Computed values

compound & symmetry & case & method & remark & result & expt. \\
\hline
Fe7Ni & Pmmm & - & optPBE-vdW & - & calculated VBM–CBM gap 0.00 eV & - \\
TeAsBr & P3m1 & lattice parameters set to TeAsI values & evGW0@r2SCAN & - & calculated minimum vertical band gap 2.013 eV & - \\
Hf$_{2}$Zr$_{2}$NbS$_{10}$ & P3m1 & under 0.5 GPa & HSE06+D3(BJ) & - & average DOS within approximately ±0.4 eV of the Fermi level 0.130 states/eV per atom & - \\
Ag2AuAl & P4/mmm & - & AM05 & - & ΔE$_{f}$ -0.08 eV per atom & - \\
C$_{8}$H$_{6}$I$_{4}$ & P$\bar{1}$ & - & r2SCAN+D3(BJ) & - & lattice constant a 4.445 Å; unit-cell parameter b 7.729 Å; c 9.275 Å; mass density 3.342 g/cc; mean nearest-neighbour distance 1.390 Å; minimum first-shell distance around H 1.083 Å & - \\
In3GaPAs3 & Cm & +2% biaxial strain in the (001) plane, other dimensions held & r2SCAN & - & mean nearest-neighbour distance 2.550 Å; minimum first-shell distance around P 2.420 Å; longest P bond length in the first coordination shell 2.625 Å & - \\
ZnV$_{2}$O$_{4}$ & R3m & collinear AFM, moments changing sign from one (11$\bar{2}$0) plane to the next & PBEsol & doubtful: a label or description may not fit the structure that was computed & average DOS within approximately ±0.4 eV of the Fermi level 0.417 states/eV per atom; spin polarization near E$_{F}$ 26.79 %; highest spin magnetic moment among all atomic sites 1.136 μ_B; energy difference E − E$_{FM}$ (reference initialized as FM) -103.9 meV per V atom & ZnV2O4 (phase not stated): ordered moment = 0.8 μB (for V, 4.2 K) \\
Na$_{2}$ReF$_{6}$ & P$\bar{3}$m1 & - & LDA & - & highest spin magnetic moment among all atomic sites 2.414 μ_B & - \\
Sc$_{5}$Sn$_{4}$ & C2/m & - & HSE06 & - & ΔE$_{f}$ -0.65 eV per atom & - \\
MnPd5P & P4/mmm & - & WC & - & magnetic moment per atom 0.63 μB/atom & saturation moment per atom = 0.5714 μB (anti-CeCoIn5-type tetragonal, powder, 2 K, isothermal magnetization) \\
Fe$_{3}$Co$_{3}$Pt$_{2}$Ni$_{2}$ & P4mm & - & EAM (force field) & doubtful: it relaxed to a cell whose proportions differ from the given one's by over 8% & V/N 11.6 Å3/atom & - \\
Cu4Zn2SiGeS4Te4 & Amm2 & - & PBEsol & - & V/N 21.9 Å3/atom & - \\
In$_{4}$Al$_{2}$Sb$_{3}$As$_{3}$ & P$\bar{4}$m2 & - & GAM & - & single-crystal elastic constant C44 31.10 GPa; polycrystalline Poisson's ratio ν (Hill average) 0.238; empirically predicted hardness H$_{V}$ 3.752 GPa; isotropic aggregate V$_{P}$ 3.899 km/s; shear sound speed (polycrystalline) 2.285 km/s; θ$_{D}$^el 237.4 K & - \\
discandium carbide & P$\bar{3}$m1 & ε$_{biax}$ = -2.25% in the (0001) plane & r2SCAN & - & perpendicular strain ε$_{⊥}$ along the (0001) normal 0.416 % & - \\
CdAlAsTe & R3m & - & LDA & - & calculated minimum vertical band gap 0.353 eV & - \\
VIrSe$_{4}$ & C2/m & - & rev-vdW-DF2 & - & mass density 7.672 g/cc; mean nearest-neighbour distance 2.504 Å; lattice constant a 12.75 Å; unit-cell parameter b 3.564 Å; c 5.962 Å; angle β between the conventional lattice vectors a and c 116.7 degrees & - \\
Y4CoCuPd & P2/m & - & vdW-DF-cx & - & average DOS within approximately ±0.4 eV of the Fermi level 0.822 states/eV per atom & - \\
RuInSe$_{4}$ & P2$_{1}$/c & - & MACE-MPA-0 (machine-learned potential) & doubtful: it relaxed to a cell whose proportions differ from the given one's by over 8%; without LO-TO splitting & ω$_{max}$(Γ) 208 cm^-1 & - \\
BeP2 & P21/c & +1% biaxial strain in the (010) plane & LDA & - & calculated minimum vertical band gap 1.079 eV & - \\
TlGaTe2 & Ama2 & - & PBEsol & - & ΔE$_{f}$ -0.20 eV per atom & - \\
MgHgGe$_{2}$P$_{4}$ & I$\bar{4}$ & uniaxial [001] strain of -2.4% & PBEsol+D3 & - & V/N 21.5 Å3/atom & - \\
Pt$_{7}$Al & Fm$\bar{3}$m & - & SG4 & - & lowest optical phonon frequency at Γ (imaginary shown as negative) 54.34 cm^-1 & - \\
RuCo$_{6}$ & C2/m & ε$_{biax}$ = +1% in the (100) plane & PBEsol & - & lattice constant a 7.805 Å; unit-cell parameter b 3.537 Å; c 5.609 Å; mass density 9.862 g/cc; mean nearest-neighbour distance 2.445 Å; minimum first-shell distance around Co 2.427 Å & - \\
RhPdIn$_{2}$ & P4/mmm & initial structure: P4/mmm, variant 1 & r2SCAN & - & V/N 16.9 Å3/atom & - \\